First-principles data

Sc₃Ga₂Al₃P₈ (Cmm2, orthorhombic), +1.6% biaxial strain in the (001) plane
functional: DFT (LDA)
calculated electronic band gap: 0.8 eV

Cu₂CdSiSe₂Te₂ (Fmm2, orthorhombic), -2.25% biaxial strain in the (100) plane
functional: DFT-HSE06
calculated electronic band gap: 1.2 eV

MgLa₂SiSe₆ (R3̄, rhombohedral)
functional: vdW-DF-cx
calculated electronic band gap: 0.7 eV

C₂Cl₁₆Si₆ (P1̄, triclinic), at 1.5 GPa
functional: HSE06+D3(BJ)
calculated electronic band gap: 5.8 eV

CaTi2O4-type MgAl₂O₄
functional: GW (G0W0@r2SCAN)
calculated electronic band gap: 8.2 eV

Tl₂PuCl₆ (P3̄m1, trigonal)
functional: DFT-HSE06
calculated electronic band gap: 3.0 eV

ordered Zr₀.₅Ti₁.₅Ge (Fmm2, orthorhombic), +0.8% uniaxial strain along [100]
functional: DFT-PBEsol
calculated electronic band gap: 0.0 eV

Ni₃Ir₂PtCu₉ (Cm, monoclinic)
functional: HISS
calculated electronic band gap: 0.0 eV

NiSi (C2/m, monoclinic)
functional: DFT (LDA)
calculated electronic band gap: 0.0 eV
experiment: NiSi (Pnma): band gap 0 eV (metallic, no gap)

RuAl₂ (I4/mmm, tetragonal), +1.5% biaxial strain in the (100) plane
functional: DFT-r2SCAN
calculated electronic band gap: 0.0 eV
experiment: unstrained RuAl2 (Fddd): band gap 0.3 eV (polycrystal, 95% dense, Arrhenius fit of resistivity above 500 K)

NdZnAl (P-62m)
functional: DFT-PBEsol
calculated electronic band gap: 0.0 eV

C₂H₄Sb₄ (Cc, monoclinic), at 1.5 GPa
functional: HSE06+D3(BJ)
calculated electronic band gap: 0.3 eV